According to r²SCAN+rVV10, the (01-12) surface of Ca4Zn2Te3 (space group P-3m1) has an electron work function of 3.58 eV.
According to DD-r²SCANH with spin-orbit coupling, GeS2 (germanium disulfide) (space group No. 26) has a DD-r²SCANH Eg(min. direct) − Eg(fundamental) of 0.00 eV.
At the r2SCAN meta-GGA level, CdHgInNaTe4 (space group No. 82) shows a calculated density of 5.43 g cm⁻³, a decomposition energy ΔEd (compound minus competing phases) of 28 meV per atom and a cohesion energy of 2.30 eV atom⁻¹.
At the r²SCAN+rVV10 level, BiCsSb (space group No. 12) shows a bulk elastic modulus of 16 GPa.
At the r²SCAN+rVV10 level, S4Sn5Te (space group No. 9) (temperature: 300) shows a c-axis lattice thermal conductivity at 300 K from the Boltzmann transport equation with r2SCAN of 1.70 W/(m K).
At the HSE06 hybrid DFT level, CuZnAuSiTe4 (space group I-4) shows a calculated direct band gap of 0.72 eV.
At the Boltzmann equation in PET-MAD, on a structure that the potential relaxed and DFT didn't level, BiLaO2Th (space group No. 107) (temperature: 300) shows an average lattice thermal conductivity at 300 K from the Boltzmann transport equation with a machine-learned potential of 6.80 W/(m K), a largest eigenvalue of the κl tensor at 300 K (MLIP + BTE) of 8.72 W/(m K), a Boltzmann-transport lattice thermal conductivity κl along the poorest-conducting direction at 300 K from a machine-learned force field of 2.98 W/(m K), a max-to-min anisotropy ratio of the phonon thermal conductivity at 300 K from BTE calculations with a machine-learned force field of 2.92, an average lattice thermal conductivity without isotope scattering at 300 K from the Boltzmann transport equation with a machine-learned interatomic potential of 6.81 W/(m K) and an average phonon linewidth-to-frequency ratio at 300 K from the Boltzmann transport equation with a machine-learned interatomic potential of 1.10 %.
According to r²SCAN+rVV10, NaGaGeSi2As2 (space group R3m) (temperature: 300) has a LTC in the direction of easiest heat flow at 300 K from the phonon Boltzmann equation at the r2SCAN level of 11.48 W/(m K), an isotope-pure κph at T = 300 K, averaged over directions (BTE, r2SCAN) of 8.46 W/(m K), a r2SCAN BTE 4ph share of heat-carrying phonon scattering at T = 300 K of 16.7 %, a phonon MFP at 50% of cumulative κL at 300 K from the Boltzmann transport equation with r2SCAN of 30.2 nm, a κL along a at 300 K (BTE, r2SCAN) of 11.48 W/(m K) and a lattice thermal conductivity along the b axis at 300 K (BTE, r2SCAN) of 11.48 W/(m K).
According to r²SCAN+rVV10, CsGa5Te8 (space group No. 119) (temperature: 300) has a LTC in the direction of easiest heat flow at 300 K from the phonon Boltzmann equation at the r2SCAN level of 1.76 W/(m K), an isotope-pure κph at T = 300 K, averaged over directions (BTE, r2SCAN) of 1.44 W/(m K), a r2SCAN BTE 4ph share of heat-carrying phonon scattering at T = 300 K of 17.4 %, a phonon MFP at 50% of cumulative κL at 300 K from the Boltzmann transport equation with r2SCAN of 27.3 nm, a κL along a at 300 K (BTE, r2SCAN) of 1.25 W/(m K) and a lattice thermal conductivity along the b axis at 300 K (BTE, r2SCAN) of 1.25 W/(m K).
According to r2SCAN meta-GGA, a (110)-oriented Ni2O8Te3 surface (space group No. 15) has a γ_surf of 0.44 J m⁻².
At the r2SCAN meta-GGA level, KNaS (space group No. 62) shows a LTC in the direction of easiest heat flow at 300 K from the phonon Boltzmann equation at the r2SCAN level of 2.35 W/(m K).
At the r²SCAN+rVV10 level, BiF6NO (space group No. 2) shows a calculated density of 4.64 g cm⁻³, a decomposition energy ΔEd (compound minus competing phases) of -37 meV per atom and a cohesion energy of 3.31 eV atom⁻¹.
At the HSE06 hybrid DFT level, AlCu2O4Rh (space group No. 164) shows an integrated molar absorption coefficient of the strongest IR line at the HSE06 level of 1523 km/mol per formula unit, a total IR intensity per unit volume (HSE06) of 51.97 km/mol per Å³, a HSE06 intensity of the strongest IR band as a share of the total IR intensity of 34 % and a frequency of the highest optical mode at Γ calculated with the HSE06 hybrid functional, neglecting LO–TO splitting of 774 cm^-1.
At the r2SCAN meta-GGA level, hexagonal nickel(II) telluride shows an average volume per atom of 18.5 Å³ per atom. Experimentally, NiTe (P63/mmc) has a volume of 18.45 Å³/atom (diffraction).
According to r²SCAN+rVV10, a (110)-oriented P7Rb2Tl surface (space group No. 9) (remark: perhaps lowered by a distortion) has a γ_surf of 0.33 J m⁻².
According to r²SCAN+rVV10, Ba3AlSb3 (space group Cmce) has a LTC in the direction of easiest heat flow at 300 K from the phonon Boltzmann equation at the r2SCAN level of 1.25 W/(m K).
According to r²SCAN, calibrated, GaSb(BO3)2 (space group R-3) has a ¹²¹Sb isomer shift of -12.47 mm/s.
According to r2SCAN meta-GGA, Co7Hf2 (space group No. 69) has an average volume per atom of 12.8 Å³ per atom.
At the r²SCAN+rVV10 level, CdHg3S4 (space group No. 121) shows a modulus of rigidity of 14 GPa and an E-modulus of 38 GPa.
According to r²SCAN+rVV10, a (10-12)-oriented As3S3Si3TeW2 surface (space group No. 174) (remark: may be polar) has a γ_surf of 0.95 J m⁻².
At the an optimally tuned hybrid level, Ca8Li2O9 (space group No. 166) shows a calculated Eg of 6.56 eV.
At the TASK level, SnO (tin monoxide) (space group No. 186) shows a calculated direct–fundamental bandgap difference (TASK) of 0.28 eV.
At the r²SCAN+U level, F2Mg5O10V6 (space group No. 123) shows a ΔHf of -2.61 eV atom⁻¹.
At the r2SCAN meta-GGA level, RhCu3Be4 (space group Im-3m) shows a bulk elastic modulus of 171 GPa.
At the r2SCAN meta-GGA level, CdNTi3 (space group No. 221) shows a magnetic moment per atom of 0.00 μ_B/atom.
At the G0W0 from r²SCAN level, C11H9BN2F4 (space group P1) shows a calculated difference between the direct and fundamental G0W0 band gaps without excitonic effects of 0.05 eV.
According to r2SCAN meta-GGA, Ni2PtTa (space group No. 31) has a ΔHf of -0.54 eV atom⁻¹.
At the r²SCAN+rVV10 level, MgPb4S4Se (space group No. 12) shows a modulus of rigidity of 30 GPa and an E-modulus of 77 GPa.
At the r²SCAN, from the optical spectrum level, KLiPSbZn (space group No. 129) shows a free-carrier plasma frequency ωp of 5.06 eV.
At the phonons alone in r²SCAN, at 300 K level, Hf5Os4Re (space group No. 166) shows an electron MFP at 300 K from r²SCAN of 57.8 nm.
At the HSE06 hybrid DFT level, MgNb2O6 (magnesium niobate) (space group No. 136) shows a calculated Eg of 3.58 eV. In experiments on MgNb2O6 (Pbcn), the optical gap is 4.2 eV (single crystal, 15 K, optical absorption edge).
According to r2SCAN meta-GGA, Gd2O9Si3 (space group No. 193) has a magnetic moment per atom of 0.00 μ_B/atom.